rock-salt rubidium fluoride, at a pressure of 3 GPa
functional: PET-OMAD-S (machine-learned potential)
longitudinal acoustic velocity (polycrystalline average): 3.914 km/s
isotropic aggregate V<sub>S</sub>: 1.989 km/s
elastic Debye temperature θ<sub>D</sub>: 243.2 K
observed: RbF (NaCl structure, Fm-3m) at ambient pressure: Debye temperature 212 K (298 K, from elastic constants); RbF (rock salt, Fm-3m) at ambient pressure: longitudinal speed of sound 3.416 km/s (295 K, Hill average of single-crystal constants, ultrasonic pulse), transverse speed of sound 1.828 km/s (295 K, Hill average of single-crystal constants, ultrasonic pulse)

wurtzite ZnS [P63mc], -1% biaxial strain in the (0001) plane
functional: DFT (PBEsol)
longitudinal acoustic velocity (polycrystalline average): 5.501 km/s
isotropic aggregate V<sub>S</sub>: 2.817 km/s
elastic Debye temperature θ<sub>D</sub>: 352.6 K
observed: unstrained ZnS (F-43m): transverse speed of sound 2.78 km/s (from the shear modulus and density); unstrained ZnS (cubic, F-43m): Debye temperature 330 K; unstrained ZnS (sphalerite, F-43m): longitudinal speed of sound 5.36 km/s

Ti<sub>3</sub>CdN [Pm-3m]
functional: PET-OMat-S (machine-learned potential)
longitudinal acoustic velocity (polycrystalline average): 6.268 km/s
isotropic aggregate V<sub>S</sub>: 3.364 km/s
elastic Debye temperature θ<sub>D</sub>: 456.7 K

wurtzite BP [P63mc], -2.4% biaxial strain in the (11-20) plane
functional: DFT (PBEsol)
longitudinal acoustic velocity (polycrystalline average): 11.68 km/s
isotropic aggregate V<sub>S</sub>: 7.402 km/s
elastic Debye temperature θ<sub>D</sub>: 1088 K
observed: unstrained BP (F-43m): Debye temperature 985 K

CsCl-type rhodium aluminide
functional: DFT (PBE)
longitudinal acoustic velocity (polycrystalline average): 6.306 km/s
isotropic aggregate V<sub>S</sub>: 3.377 km/s
elastic Debye temperature θ<sub>D</sub>: 471.1 K

ordered Sc<sub>0.5</sub>Al<sub>0.5</sub>N [P3m1], -3% biaxial strain parallel to (0001)
functional: DFT (PBEsol)
longitudinal acoustic velocity (polycrystalline average): 8.793 km/s
isotropic aggregate V<sub>S</sub>: 4.237 km/s
elastic Debye temperature θ<sub>D</sub>: 620.2 K

AlBP<sub>2</sub> [R3m], -1% biaxial strain parallel to (11-20)
functional: DFT (PBEsol)
longitudinal acoustic velocity (polycrystalline average): 8.919 km/s
isotropic aggregate V<sub>S</sub>: 5.226 km/s
elastic Debye temperature θ<sub>D</sub>: 690.8 K

rock-salt rubidium chloride
functional: PET-OMAD-S (machine-learned potential)
longitudinal acoustic velocity (polycrystalline average): 3.099 km/s
isotropic aggregate V<sub>S</sub>: 1.713 km/s
elastic Debye temperature θ<sub>D</sub>: 173.7 K
observed: longitudinal speed of sound 3.077 km/s (isotropic speed), transverse speed of sound 1.643 km/s (rock salt, 295 K, Hill average from single-crystal stiffnesses, ultrasonic pulse), Debye temperature 169 K (rocksalt, from elastic constants, zero-temperature value from experimental elastic constants)

rock-salt LaP [Fm-3m]
functional: DFT (PBE)
longitudinal acoustic velocity (polycrystalline average): 5.113 km/s
isotropic aggregate V<sub>S</sub>: 2.990 km/s
elastic Debye temperature θ<sub>D</sub>: 325.5 K

Cr3Si-type V<sub>3</sub>Au
functional: PET-OMAD-S (machine-learned potential)
longitudinal acoustic velocity (polycrystalline average): 5.249 km/s
isotropic aggregate V<sub>S</sub>: 2.583 km/s
elastic Debye temperature θ<sub>D</sub>: 359.4 K

zinc-blende InP [F-43m], +1.5% biaxial strain in the (111) plane
functional: DFT (PBEsol)
longitudinal acoustic velocity (polycrystalline average): 4.703 km/s
isotropic aggregate V<sub>S</sub>: 2.622 km/s
elastic Debye temperature θ<sub>D</sub>: 293.9 K
observed: unstrained InP (F-43m): longitudinal speed of sound 5.16 km/s, Debye temperature 425 K; unstrained InP (zincblende, F-43m): transverse speed of sound 3.103 km/s (300 K, one of two shear modes)

rock-salt PbSe [Fm-3m], at 2 GPa
functional: PET-OMAD-S (machine-learned potential)
longitudinal acoustic velocity (polycrystalline average): 3.171 km/s
isotropic aggregate V<sub>S</sub>: 1.629 km/s
elastic Debye temperature θ<sub>D</sub>: 180.2 K
observed: PbSe (Fm-3m) at ambient pressure: longitudinal speed of sound 3200 m/s (300 K, ultrasonic pulse-echo), transverse speed of sound 1750 m/s (300 K, ultrasonic pulse-echo); PbSe (rock salt, Fm-3m) at ambient pressure: Debye temperature 153 K (ceramic, calorimetric, low-temperature heat capacity)